| Compound | Symmetry | Case | Theory | Result | observed |
|---|---|---|---|---|---|
| Mn2Fe3Al3 | Cm | treated as non-magnetic | r²SCAN | enthalpy of formation 0.26 eV per atom | - |
| Fe3Pd (311) | Fm-3m | - | r²SCAN | electron work function 4.06 eV | - |
| langasite-type BNGS | - | - | DD-r2SCANH with spin-orbit coupling | DD-r2SCANH minimum direct gap minus fundamental gap 0.10 eV | - |
| lutetium oxide (111) | Ia-3 | on: cation | r²SCAN | energy of adsorption of NH3 at a metal or metalloid ion site -0.95 eV | - |
| rubidium metavanadate | Pbcm | - | r²SCAN | shear modulus 14 GPa; Young's modulus E 35 GPa | - |
| MnGa31Sb24As8 | Cm | - | HSE06 | computed energy gap 0.00 eV | - |
| Cs2SiP2 (110) | Ibam | - | r²SCAN | γ_surf 0.14 J/m^2 | - |
| β-silver gallium oxide | - | - | HSE06 | cell volume per atom 13.8 A^3/atom | volume = 13.59 Å³/atom (293 K, diffraction) |
| Tl2SnSe4 | Ama2 | - | HSE06 | computed energy gap 1.67 eV | - |
| Ca3Cu3Ga8 | Immm | - | r²SCAN | cell volume per atom 17.8 A^3/atom | - |
| ErCuW2O8 | P2/c | - | r²SCAN | D_calc 8.38 g/cm^3; signed distance to the hull of all other phases (positive above) 13 meV/atom | - |
| Ba2Zn6Ge3 (10-10) | P-62m | - | r²SCAN | electron work function 2.50 eV | - |